| Formula | Space group | Case | Method | Remark | Result | experiment |
|---|---|---|---|---|---|---|
| lithium niobium oxide LiNbO2 | #194 | W(Nb) defect, substituted fraction x = 1/8 | MS0 | - | calculated largest energy gap near the Fermi level 1.705 eV; calculated highest occupied to lowest unoccupied eigenvalue gap 0.000 eV | - |
| Mg8C8GeN15 | #12 | far configuration | GGA-PBEsol | - | calculated largest energy gap near the Fermi level 1.788 eV; calculated highest occupied to lowest unoccupied eigenvalue gap 0.120 eV | - |
| ilmenite-type ZnTiO3 | - | Ge(Zn) defect, substituted fraction x = 1/8 | GGA-PBEsol | - | calculated largest energy gap near the Fermi level 1.554 eV; calculated highest occupied to lowest unoccupied eigenvalue gap 1.422 eV | undoped ZnTiO3 (R-3): band gap 3.06 eV |
| tin titanium oxide Sn2TiO4 | #135 | Ta(Ti) defect, substituted fraction x = 1/4 | HSE06 | doubtful | calculated largest energy gap near the Fermi level 0.725 eV | Sn2TiO4 (P42/mbc): optical gap 1.5 eV (roughly, the onset of the photovoltage, at an unstated temperature, by surface photovoltage spectroscopy, on a powder) |